{"compound": "bcc molybdenum", "method": "GGA-PBEsol", "density [g/cm^3]": 10.40, "avg. NN distance rNN [Å]": 2.710, "length of lattice vector a [Å]": 3.129, "⟨d⟩ from the Mo site to its 8 NNs [Å]": 2.710, "experiment": "density 10.28 g/cm³ (bcc, 293 K), a = 3.15 Å"}
{"compound": "YbPd₂Pb₂", "space_group": "I4/mmm, #139", "method": "GGA-PBEsol", "remark": "without LO-TO splitting", "highest optical phonon frequency at Γ [cm-1]": 170}
{"compound": "AlAsO4", "space_group": "I-4", "system": "on the lattice of AlPO4", "method": "GGA-PBEsol", "remark": "without LO-TO splitting", "highest optical phonon frequency at Γ [cm-1]": 939}
{"compound": "SrMnInF₇", "space_group": "C2/c, #15", "method": "PBE+U", "volume [Å³/atom]": 14.4}
{"compound": "rock-salt lanthanum monosulfide", "space_group": "Fm3̄m, #225", "system": "at 1 GPa", "method": "r2SCAN+D4", "DOS within ~0.2 eV of EF [states/eV per atom]": 0.539, "Fermi-surface average of vF [10⁵ m/s]": 7.388}
{"compound": "MgCdHg₃ZnTe₆", "space_group": "P1, #1", "method": "PET-OMAD-S (machine-learned potential)", "volume [Å³/atom]": 33.1}
{"compound": "ordered SnS₁.₇₅Se₀.₂₅", "space_group": "Pm, #6", "method": "PBE+D3(BJ)", "ΔHf [eV per atom]": -0.51}
{"compound": "GeS₂ (germanium(IV) sulfide)", "space_group": "P4₂/nmc, #137", "system": "-3% biaxial strain parallel to (001)", "method": "PBE+D3(BJ)", "volume [Å³/atom]": 21.1, "experiment": "unstrained GeS2 (I-42d): volume 22.88 Å³/atom (diffraction)"}
{"compound": "SrPbTi₂O₆", "space_group": "P4/mmm, #123", "system": "-1% [001] uniaxial strain", "method": "PET-MAD-S 1.6 (machine-learned potential)", "strain energy [meV atom⁻¹]": 1.057, "uniaxial stress σ (positive in tension) [GPa]": -2.790}
{"compound": "Rh3Co7", "space_group": "P3m1", "system": "+2% biaxial strain in the (0001) plane", "method": "GGA-PBEsol", "DOS within ~0.2 eV of EF [states/eV per atom]": 1.136, "electron spin polarization in an energy window around EF [%]": -22.36, "largest atomic spin magnetic moment [μ_B]": 1.772, "mean in-plane normal stress in the tension-positive convention [GPa]": 9.395}
{"compound": "siderite (FeCO3)", "space_group": "R-3c", "method": "GGA-PBE", "remark": "not the ground state", "volume [Å³/atom]": 9.9, "experiment": "volume 9.76 Å³/atom (diffraction)"}
{"compound": "ordered W₀.₅Mo₀.₅PI", "space_group": "Pmc2₁, #26", "system": "-1.5% biaxial strain parallel to (010)", "method": "rev-vdW-DF2", "DOS within ~0.4 eV of EF [states/eV per atom]": 0.595, "strain energy [meV atom⁻¹]": 4.858, "mean in-plane normal stress in the tension-positive convention [GPa]": -2.540}